{"compound": "Sn2SiGe3", "space_group": "P3m1, trigonal", "method": "optB88-vdW", "remark": "doubtful: it includes the strain energy of another functional's geometry", "enthalpy of formation [eV atom⁻¹]": 0.1}
{"compound": "orthorhombic tridymite (silicon dioxide)", "space_group": "C222_1, orthorhombic", "method": "DFT (PBEsol)", "length of lattice vector a [Å]": 4.990, "cell length b [Å]": 8.840, "lattice constant c [Å]": 8.322, "density [g/cm^3]": 2.174, "mean nearest-neighbour (NN) spacing [Å]": 1.614, "minimum nearest-neighbour distance for Si [Å]": 1.609, "experiment": "a = 5.034, b = 8.755, c = 8.212 Å (diffraction, on the paper's own axes), density = 2.26 g/cm³ (α-tridymite)"}
{"compound": "PbSi7C8", "space_group": "P3m1, trigonal", "system": "at 5 GPa", "method": "HSE06 hybrid DFT", "remark": "doubtful: the step to a band edge, which was taken from another method's bands, may not hold here", "calculated electronic band gap [eV]": 0.8}
{"compound": "TiWO4", "space_group": "Cmmm, orthorhombic", "system": "+1.12% shear strain between [100] and [010]", "method": "DFT (PBEsol)", "mean nearest-neighbour (NN) spacing [Å]": 1.971, "minimum first-shell distance around Ti [Å]": 1.962, "longest center-to-vertex distance in the Ti coordination polyhedron [Å]": 1.994}